According to DFT (r2SCAN), AgCd₂IO₆ in R3, No. 146 has a mean Bader charge (Ag) of 0.74 e, a mean Bader charge (Cd) of 1.37 e, a mean Bader charge (I) of 3.52 e and a mean Bader charge (O) of -1.17 e. At the DFT (r2SCAN) level, Rh8Pt2Al in C2/m shows a unscreened plasma energy of free electrons of 3.91 eV, a least unscreened plasma energy over polarisations of 3.44 eV, a plasmonic quality −ε1/ε2 at 633 nm of 1.0, a sunlight absorbed by an opaque piece of 20 %, a daylight through a 10 nm film of 13 % and a width of hyperbolic range of 0.00 eV. According to DFT (r2SCAN), Ca₂ScMgO in P4/mmm, No. 123 has a field gradient Vzz (O) of -2.34 ×10²¹ V/m², a field gradient's asymmetry (O) of 0.00, a quadrupole coupling size (O) of 1.45 MHz and a highest NQR line (O) of 0.435 MHz. According to DFT (r2SCAN), SrScAu in P4/nmm, No. 129 has a site moments (Sr) of 0.05 μB and a site moments (Sc) of 0.17 μB. According to DFT (r2SCAN), Sr₂PdCu₄Sb₃ in P-4m2, No. 115 has an elastic constant (C11) of 120 GPa, an elastic constant (C12) of 39.3 GPa, an elastic constant (C13) of 60.0 GPa, an elastic constant (C33) of 119 GPa and an elastic constant (C66) of 22.0 GPa. At the DFT (r2SCAN) level, KSrCuH₄ in P2₁/m, No. 11 shows a mean electron effective mass of 0.69 electron masses. According to DFT (r2SCAN), HfZrGeC in P-6m2 has a resistivity times mean free path along worst axis of 26.5 ×10⁻¹⁶ Ω m². At the DFT (r2SCAN) level, TiPd₇ in I4/mmm, No. 139 shows a volume of 15 Å³ per atom. According to DFT (r2SCAN), Mn₂Pd₈P in Immm, No. 71 has a formation energy of -0.4 eV per atom. At the DFT (r2SCAN) level, Ca₈RhAg₂ in C2/m, No. 12 shows an interband ε2 (3 eV) of 3.4 and an interband ε2 (5 eV) of 3.2. At the r2SCAN+rVV10 level, GaSnSe₂ in I4/mcm, No. 140 shows a resistivity times mean free path along worst axis of 41.1 ×10⁻¹⁶ Ω m². At the DFT (r2SCAN) level, CuAu in Pmma shows a volume of 15 Å³ per atom. When CuAu (P4/mmm) is measured, the volume is 14.39 Å³/atom (diffraction).